First-principles data

Q: What does PET-OMat-S (machine-learned potential) give for VSiC2 (space group P3m1, no. 156)?
A: The ΔE_f is 0.0 eV atom⁻¹.

Task: estimate the BLYP result for Hf3W3Zr2C4 (space group P3m1, no. 156) (remark: doubtful: it includes the strain energy of another functional's geometry).
Answer: ΔE_f -0.2 eV atom⁻¹

Q: What does PET-OMat-S (machine-learned potential) give for ordered CdSe0.8Te0.2 (space group I-4m2, no. 119)?
A: The ΔE_f is -0.6 eV atom⁻¹.

Task: estimate the PBEsol result for ScAuGe (space group P4_222, no. 93).
Answer: ΔE_f -0.3 eV atom⁻¹

Task: estimate the PBEsol result for Pb2SnTiO6 (space group Pmm2, no. 25).
Answer: ΔE_f -1.9 eV atom⁻¹

Task: estimate the PBEsol result for ordered Ge0.625Si0.375 (space group P3m1, no. 156).
Answer: ΔE_f 0.0 eV atom⁻¹

Q: What does r²SCAN+rVV10 give for Pb3C2Ge (space group P3m1, no. 156) (remark: doubtful: it includes the strain energy of another functional's geometry)?
A: The ΔE_f is 1.2 eV atom⁻¹.

Task: estimate the MACE-MPA-0 (machine-learned potential) result for ordered GeS0.5Se0.5 (space group Pmmn, no. 59).
Answer: ΔE_f -0.2 eV atom⁻¹

Q: What does PBE+U give for Cs6MnFeO5 (space group Cm, no. 8)?
A: The ΔE_f is -1.5 eV atom⁻¹.

Q: What does PBE+D3(BJ) give for AlIn5PAs5 (space group Pm) (remark: doubtful: it includes the strain energy of another functional's geometry)?
A: The ΔE_f is -0.2 eV atom⁻¹.

Task: estimate the PBE+U result for Zn2FeO3F (space group R-3c, no. 167).
Answer: ΔE_f -1.7 eV atom⁻¹

Q: What does LDA give for Y3Sc4N7 (space group R3m, no. 160) (remark: doubtful: it includes the strain energy of another functional's geometry)?
A: The ΔE_f is -2.4 eV atom⁻¹.

Task: estimate the PW91 result for ordered PbGe1.5Si1.5 (space group Cm, no. 8).
Answer: ΔE_f 0.2 eV atom⁻¹

Task: estimate the r²SCAN+rVV10 result for MnPtAgSn (space group F-43m) (remark: doubtful: it includes the strain energy of another functional's geometry).
Answer: ΔE_f -0.3 eV atom⁻¹

Task: estimate the PBE result for TaVO5 (space group I4mm).
Answer: ΔE_f -2.4 eV atom⁻¹

Q: What does SevenNet-0 (machine-learned potential) give for ZrVRuSi2 (space group I-4m2, no. 119)?
A: The ΔE_f is -0.7 eV atom⁻¹.

Q: What does rSCAN give for MnFePd3Ni3 (space group P4mm, no. 99) (remark: doubtful: it includes the strain energy of another functional's geometry)?
A: The ΔE_f is -0.2 eV atom⁻¹.

Q: What does PBEsol give for HfZr2TiO8 (space group P2) (P2 order with 25% unlike pairs)?
A: The ΔE_f is -3.4 eV atom⁻¹.

Task: estimate the MACE-MPA-0+D3(BJ) (machine-learned potential) result for RbNaO8Cl2 (space group R3m).
Answer: ΔE_f -0.8 eV atom⁻¹

Q: What does MACE-MPA-0 (machine-learned potential) give for ordered Bi2Se0.5S0.5 (space group Pc, no. 7) (remark: doubtful: it relaxed to a cell whose proportions differ from the given one's by over 8%)?
A: The ΔE_f is -0.1 eV atom⁻¹.

Q: What does PBE give for KTa3O8 (space group Pmmn) (remark: doubtful: it includes the strain energy of another functional's geometry)?
A: The ΔE_f is -2.9 eV atom⁻¹.

Task: estimate the AM05 result for NiAs-type MnAs.
Answer: ΔE_f -0.2 eV atom⁻¹
As measured, it has a formation enthalpy of -13.7 kcal/mol (298 K).

Task: estimate the PBEsol result for TiSiC2 (space group P6_3mc, no. 186).
Answer: ΔE_f -0.1 eV atom⁻¹

Task: estimate the r2SCAN result for W3Ru3P2 (space group Pm, no. 6) (remark: doubtful: it includes the strain energy of another functional's geometry).
Answer: ΔE_f 0.0 eV atom⁻¹

Q: What does revTPSS give for Ge4S2SeTe (space group Pm, no. 6) (remark: doubtful: it includes the strain energy of another functional's geometry)?
A: The ΔE_f is -0.2 eV atom⁻¹.

Task: estimate the rSCAN result for Na2PdH2 (space group I4/mmm) (remark: doubtful: it includes the strain energy of another functional's geometry).
Answer: ΔE_f -0.3 eV atom⁻¹

Q: What does LDA give for InAl2BSb4 (space group R3m, no. 160)?
A: The ΔE_f is 0.2 eV atom⁻¹.

Q: What does LAK give for rutile-type ZrO2 (remark: doubtful: it includes the strain energy of another functional's geometry)?
A: The ΔE_f is -3.8 eV atom⁻¹.
As measured, ZrO2 (phase not stated) has a formation enthalpy of -3.78 eV/atom (298 K).

Q: What does MACE-MPA-0 (machine-learned potential) give for ZrSiO4 (space group P-3m1, no. 164)?
A: The ΔE_f is -2.9 eV atom⁻¹.
Measurements on ZrSiO4 (I41/amd) find a formation enthalpy of -2024 kJ/mol, or -3.496 eV/atom (298 K, NIST-JANAF thermochemical tables).

Q: What does r2SCAN give for ordered AlAs0.5Sb0.5 (space group Pmm2, no. 25)?
A: The ΔE_f is -0.4 eV atom⁻¹.

Q: What does r2SCAN give for NbVN2 (space group P-6, no. 174) (remark: doubtful: it includes the strain energy of another functional's geometry)?
A: The ΔE_f is -1.3 eV atom⁻¹.

Task: estimate the LAK result for Si2SSe3 (space group C2) (remark: doubtful: it includes the strain energy of another functional's geometry).
Answer: ΔE_f -0.5 eV atom⁻¹